LaMn2AlGaC [P4mm]; SCAN+rVV10; DOS within ~0.4 eV of E_F 0.415 states/eV per atom; spin polarisation in the vicinity of the Fermi level 25.44 %; largest atomic spin magnetic moment 3.028 μB
VMo2S5Se [#156], on the lattice of WMo2S5Se; LDA; net magnetization 0.00 μ_B/atom
LaYCu2O4 (lanthanum yttrium copper oxide) [#164]; GW (G0W0@r2SCAN); calculated direct band gap 3.679 eV
InGa3PSb3 [#8]; LDA; calculated energy band gap 0.00 eV
Ta2MoO8 (tantalum molybdenum oxide) [#35]; HSE12; calculated energy band gap 2.84 eV
intermetallic CoNiCuAl3 [#156], +1.6% biaxial strain in the (11-20) plane, other dimensions held; r2SCAN; DOS within ~0.2 eV of E_F 0.401 states/eV per atom; direction-averaged Drude plasma frequency 4.833 eV; direction-averaged resistivity scaling figure of merit (ρ_0λ) 12.69 10⁻¹⁶ Ω m²; energy relative to the unstrained structure 7.418 meV per atom; average in-plane stress (σ_xx + σ_yy)/2 (tensile > 0) 5.924 GPa
RhPdZnIn [Cmm2]; optPBE-vdW; DOS within ~0.4 eV of E_F 0.339 states/eV per atom
MgAsO3 [R-3]; PBEsol; elastic stiffness constant C13 97.03 GPa; elastic stiffness constant C33 269.2 GPa; elastic stiffness constant C44 87.07 GPa; Poisson's ratio from the Hill-averaged bulk and shear moduli 0.269; longitudinal wave velocity of the polycrystalline aggregate 7.846 km/s; S-wave velocity of the polycrystalline material 4.412 km/s
intermetallic MgNbIrZn [#216]; SevenNet-0 (machine-learned potential); longitudinal wave velocity of the polycrystalline aggregate 4.257 km/s; S-wave velocity of the polycrystalline material 1.425 km/s; elastic Debye temperature θ_D 190.8 K
intermetallic ScRhGa5 [#123]; HISS; atomic volume 16.6 Å³ per atom
Li3VTe4 (lithium vanadium telluride) [#215]; r2SCAN; wavenumber of the lowest-lying optical phonon at the Brillouin zone centre (negative if imaginary) 27.67 cm-1
In2GaAl3As6 (indium gallium aluminum arsenide) [#21]; BEEF-vdW (remark: doubtful: it includes the strain energy of another functional's geometry); ΔH_f -0.35 eV atom⁻¹
KCl2 (potassium chloride) [#139]; mBEEF; ΔH_f -1.53 eV atom⁻¹
Ag2CdPbS2Se2 [#42], +3.6% shear strain between [100] and [010]; HSE06; energy relative to the unstrained structure 0.823 meV per atom; shear stress τ 0.269 GPa
Yb2AgRu3Si4 (ytterbium silver ruthenium silicide) [#21]; PBEsol; DOS within ~0.4 eV of E_F 2.557 states/eV per atom; G_VRH 70.21 GPa; Hill Young's modulus E_H 180.2 GPa; ω_max(Γ) of the simulation cell 436.7 cm-1; mixing energy relative to YbRu2Si2 and YbAg2Si2 in the I4/mmm structure 12.68 meV per atom; Poisson's ratio from the Hill-averaged bulk and shear moduli 0.283
ZrNb2N3 (zirconium niobium nitride) [#129]; HISS; DOS within ~0.4 eV of E_F 0.302 states/eV per atom
intermetallic MgIr3 [#44], -2.25% biaxial strain in the (001) plane; HSE06; atomic volume 13.8 Å³ per atom
intermetallic TaMo4 [#166]; WC (remark: doubtful: it includes the strain energy of another functional's geometry); ΔH_f -0.09 eV atom⁻¹
Ni3PdO4 (nickel palladium oxide) [#69]; LDA (remark: doubtful: it includes the strain energy of another functional's geometry); ΔH_f -0.97 eV atom⁻¹
intermetallic PtRh2 [#139]; HSE12+SOC; calculated energy band gap 0.00 eV
Rb2Li2Cd2Se3S [#5]; HSE06; calculated energy band gap 2.57 eV
AgGaSe2 [P-4m2]; PBEsol; wavenumber of the lowest-lying optical phonon at the Brillouin zone centre (negative if imaginary) 38.35 cm-1; lattice thermal conductivity at room temperature, averaged over x, y and z 1.763 W/mK; lattice thermal conductivity perpendicular to the c axis at room temperature 1.992 W/mK; c-axis lattice thermal conductivity at room temperature 1.306 W/mK; orientation-averaged phonon thermal conductivity at room temperature for isotopically pure material 1.772 W/mK; vs measured: AgGaSe2 (I-42d): thermal conductivity 1 W/(m K) (295 K), thermal conductivity 1.1 W/(m K) (single crystal, in the basal plane), thermal conductivity 1 W/(m K) (single crystal, along c)
ScBr2I [#63]; r2SCAN (remark: doubtful); directional harmonic mean hole mass ⟨1/m_h*⟩⁻¹ 0.597 m_e
HfTiN2O [#107]; PBEsol; wavenumber of the lowest-lying optical phonon at the Brillouin zone centre (negative if imaginary) 174.1 cm-1
Pb4Se2STe [#8], +2% uniaxial strain along [001]; HSE06; atomic volume 30.2 Å³ per atom
intermetallic ScHfCuZn [#99]; HSE06; DOS within ~0.2 eV of E_F 0.533 states/eV per atom
intermetallic Hf7Ir [#139]; SG4; DOS within ~0.2 eV of E_F 1.215 states/eV per atom
In3Ga5P2As6 [#160], +1.2% shear strain between [1-100] and [0001]; r2SCAN; energy relative to the unstrained structure 0.370 meV per atom; shear stress τ 0.407 GPa
intermetallic TaTiWMo [#99]; PBEsol; DOS within ~0.2 eV of E_F 1.210 states/eV per atom; avg. Fermi velocity v_F 4.666 10⁵ m/s; G_VRH 47.34 GPa; Hill Young's modulus E_H 132.5 GPa; elastic stiffness constant C11 311.2 GPa; elastic stiffness constant C12 174.7 GPa
V3Fe [Pm-3n]; r2SCAN+rVV10; calculated energy band gap 0.00 eV
In5P2As3 [#119]; HISS; atomic volume 26.8 Å³ per atom
Sr3Fe2O5 (strontium iron oxide) [#71]; r2SCAN+rVV10 (remark: doubtful: it includes the strain energy of another functional's geometry); ΔH_f -2.43 eV atom⁻¹